When 4H hexagonal silver (+1.2% uniaxial strain along [11-20]) is calculated with r2SCAN+D3(BJ), the volume is 17 Å³ per atom. When unstrained Ag (P63/mmc) is measured, the volume is 18.04 Å³/atom (diffraction).
When intermetallic LiZrPdIn (F-43m) is calculated with PET-OMAD-S (machine-learned potential), the volume is 17 Å³ per atom.
When hafnium tin zirconium carbide (HfSn3Zr4C2) (Fmmm) is calculated with MACE-MPA-0 (machine-learned potential), the volume is 20 Å³ per atom.
When low-cristobalite aluminum phosphate (C222_1) is calculated with LDA, the volume is 14 Å³ per atom. Experimentally, AlPO4 (P3121) has a volume of 12.89 Å³/atom (diffraction).
When Si (C2/m) (+2% uniaxial strain along [100]) is calculated with GGA-PBEsol, the volume is 21 Å³ per atom. When unstrained Si (Fd-3m) is measured, the volume is 20.02 Å³/atom (diffraction).
When powellite (calcium molybdate) (-1.5% uniaxial strain along [110]) is calculated with GGA-PBEsol, the volume is 13 Å³ per atom. Experimentally, unstrained CaMoO4 (I41/a) has a volume of 12.98 Å³/atom (diffraction).
We ran revTPSS on LaYMo2B2N2 (P4mm) and found that its volume is 14 Å³ per atom.
When Ti3S2Se4 (P3m1) (-0.5% biaxial strain in the (0001) plane) is calculated with HSE06+D3(BJ), the volume is 19 Å³ per atom.
We ran HISS on tin indium nitride (Sn3InN) (Pm-3m) and found that its volume is 22 Å³ per atom.
When magnesium cyanamide (R-3m) is calculated with PBE0, the volume is 11 Å³ per atom.
When intermetallic BaCdCu2Zn (I-4m2) is calculated with r²SCAN, the volume is 22 Å³ per atom.
When intermetallic VPt (P2_1/m) is calculated with r²SCAN, the volume is 14 Å³ per atom. Measurements on VPt (P4/mmm) find a volume of 14.08 Å³/atom (diffraction).
When intermetallic Pd3Pt5In4 (P-1) is calculated with GGA-PBEsol, the volume is 16 Å³ per atom.
We ran PBEsol+D3 on lithium gold hydride (LiAuH2) (R-3m) and found that its volume is 9 Å³ per atom.
When HfSe (P63/mmc) is calculated with r²SCAN, the volume is 19 Å³ per atom.
When wurtz-stannite AgCd2GaSe4 (Pmn2_1) is calculated with MACE-MPA-0+D3(BJ) (machine-learned potential), the volume is 27 Å³ per atom.
We ran LDA on Ti2VW (Fm-3m) (remark: doubtful) and found that its volume is 15 Å³ per atom.
We ran GGA-PBEsol on AlB2N3 (P63mc) (-1% biaxial strain in the (0001) plane) and found that its volume is 7 Å³ per atom.
We ran SevenNet-0 (machine-learned potential) on KTlS (P3m1) and found that its volume is 38 Å³ per atom.
When sodium bismuth oxide (Na7BiO6) (R3) is calculated with MACE-MPA-0 (machine-learned potential), the volume is 14 Å³ per atom.
We ran rVV10 on GeSb2S4 (R-3m) and found that its volume is 24 Å³ per atom.
We ran PET-MAD-S 1.6 (machine-learned potential) on intermetallic AgY2 (P4/mmm) and found that its volume is 27 Å³ per atom.
When Ag2HgSiS2Se2 (Fmm2) is calculated with WC, the volume is 24 Å³ per atom.
When mercury platinum chloride (HgPtCl6) (C2/m) (+3% uniaxial strain along [001]) is calculated with HSE06+D3, the volume is 26 Å³ per atom.
We ran r2SCAN+SOC on intermetallic Mg4Pt3AuGa2 (C2) (+1% biaxial strain in the (001) plane) and found that its volume is 18 Å³ per atom.
When ordered Hf1.5Ti0.5Pd (P4mm) (-2.4% biaxial strain in the (001) plane) is calculated with HSE, the volume is 18 Å³ per atom.
We ran HSE on lithium vanadium telluride (LiVTe2) (P6_3/mmc) (+2% biaxial strain in the (0001) plane) and found that its volume is 22 Å³ per atom.
We ran LDA on SrGaB2O6 (R-3) and found that its volume is 11 Å³ per atom.
We ran SevenNet-l3i5 (machine-learned potential) on intermetallic FeCo3 (R-3m) and found that its volume is 10 Å³ per atom.
When Zr4InSiC2 (P-6m2) is calculated with SevenNet-0 (machine-learned potential), the volume is 17 Å³ per atom.
We ran GGA-PBEsol on intermetallic Ag2Al5 (C2/m) and found that its volume is 16 Å³ per atom.
We ran r2SCAN+SOC on antiperovskite Sr3SnO (Pm-3m) and found that its volume is 27 Å³ per atom.